Simulation summary

Sc2CoAl8 (P4/mmm) | HSE06 | calculated bandgap energy: 0.0 eV
Ca3Al2Te6 (R3), -1% biaxial strain in the (0001) plane | HSE06 | calculated bandgap energy: 1.6 eV
Cs4SiCN4 (C2/m, No. 12) | SCAN0 | calculated bandgap energy: 3.2 eV
Ca2Zn4Al3Ga (C222) | r²SCAN | calculated bandgap energy: 0.0 eV
Ga4B2As3Sb3 (P3m1, No. 156), +1.5% biaxial strain parallel to (0001) | PBEsol | calculated bandgap energy: 0.0 eV
GeSiN2O (Cc, No. 9) | HSE06 | calculated bandgap energy: 5.6 eV
Ba3Sr3P3ICl2 (Cm, No. 8) | HSE06 | calculated bandgap energy: 2.1 eV
SrVO2 (R-3m, No. 166), using the CaVO2 cell parameters | HSEsol (remark: doubtful) | calculated bandgap energy: 0.8 eV
SrLuZn2Si2 (P-3m1), on the lattice of SrLaZn2Si2 | HSE06 | calculated bandgap energy: 0.0 eV
Sc2AlN3 (C2/c, No. 15) | GW (G₀W₀@HSE06) | calculated bandgap energy: 1.8 eV
MgGa2SiN4 (I-42m, No. 121), +3% (001) biaxial strain, out-of-plane dimension fixed | GW (G₀W₀@r²SCAN) | calculated bandgap energy: 3.9 eV
ZrTiTe4 (P2/m, No. 10) | rev-vdW-DF2 | calculated bandgap energy: 0.0 eV
CdPb2S3 (Immm), on the lattice of MgPb2S3 | HSE06 | calculated bandgap energy: 1.0 eV
Cu3O (P6322, No. 182) | HSE06 | calculated bandgap energy: 0.0 eV
Bi2S3 (R-3m) | HSE06+D3 | calculated bandgap energy: 1.4 eV; vs experiment: Bi2S3 (phase not stated): band gap = 1.3 eV (direct, approximate)
Sr2Ag2AsPO8 (Amm2, No. 38) | DD-RSH-CAM | calculated bandgap energy: 5.5 eV
Rh3Pt (I4/mmm) | SCAN | calculated bandgap energy: 0.0 eV
SnSi7 (P-4m2, No. 115), -0.5% biaxial strain parallel to (001) | HSE06 | calculated bandgap energy: 0.9 eV
Ag3NO3Se (R3c, No. 161) | AM05 | calculated bandgap energy: 0.7 eV
Sr2As2O2S3 (C2/m, No. 12) | HSE06 | calculated bandgap energy: 1.8 eV
BaZnGa2Al (I-4m2, No. 119) | HSE06 | calculated bandgap energy: 0.0 eV
Al3As2Sb (I-4m2, No. 119), -4.5% biaxial strain parallel to (001) | HSE06 | calculated bandgap energy: 1.3 eV
Y2Sc2Ge2N (I4/mmm, No. 139) | HISS | calculated bandgap energy: 0.0 eV
CaIn2O4 (P21/m, No. 11) | HSE06 | calculated bandgap energy: 3.5 eV; vs experiment: CaIn2O4 (orthorhombic, Pnma): band gap = 3.88 eV (powder, diffuse reflectance)